Calculated properties

| Formula | Symmetry | System | Method | Result | lab value |
|---|---|---|---|---|---|
| NaFe4In5Mo6O32 | P1 | - | r²SCAN+U | density 5.70 g/cm³; energy above competing phases 32 meV/atom | - |
| Ag4Cu5O10 | P-1 | - | r²SCAN | energy of formation -0.47 eV per atom | - |
| manganese scandium sulfide (Mn2Sc2S5) | P2/m | - | r²SCAN | volume 20.2 Å³ per atom | - |
| CoSO4 | Pnma | - | r²SCANh | calculated band gap 3.82 eV | - |
| copper niobium telluride (CuNb2Te4) | Pm | - | r²SCAN | volume 24.9 Å³ per atom | - |
| Th5Pt4Cd | P4/mbm | - | r²SCAN | net moment 0.00 μB per atom | - |
| cobalt platinum oxide (Co3Pt2O7) | P-3c1 | - | r²SCAN | net moment 0.22 μB per atom | - |
| titanium manganese nitride (Ti12Mn12N5) | F-43m | double counting: fixed, bands: r2scan, kelvin: 600 | r²SCAN+DMFT at 600 K with a fixed double counting, paramagnetic | paramagnet's gap by DMFT 0.0 eV; mass enhancement by DMFT 1.42; electronic heat capacity coefficient γ by DMFT, per formula unit 79.4 mJ/(mol K²); paramagnet's largest lasting local moment along one axis by DMFT 0.52 μB; largest instantaneous local moment along one axis by DMFT 2.03 μB | - |
| Ti6Cr6Ge3SiSb2 | P21/m | - | r²SCAN | shear modulus 63 GPa; Young's modulus 160 GPa | - |
| Ba6Ni3Sc2IrO18 | R-3m | - | HSE06 | energy of formation -2.19 eV per atom | - |
| ScAl3O6 | C2/c | - | r²SCAN | net moment 0.00 μB per atom | - |
| rutile VO2 | P42/mnm | - | r²SCAN+U | density 4.64 g/cm³; energy above competing phases 9 meV/atom | density 4.65 g/cm³ (tetragonal, theoretical density) |
| Ca2HfMnC2N2 | P63/mmc | - | r²SCAN | bulk modulus 145 GPa | - |
| BaNiAlSi2 | P-3m1 | - | r²SCAN | energy of formation -0.52 eV per atom | - |
| MgGaAt5 | P-1 | - | r²SCAN+rVV10 | volume 40.7 Å³ per atom | - |
| h-boron nitride | - | - | HSE06 | calculated least direct gap 6.02 eV | BN (hexagonal layered, P63/mmc): smallest direct gap 6.36 eV (film, 300 K, photocurrent excitation spectroscopy) |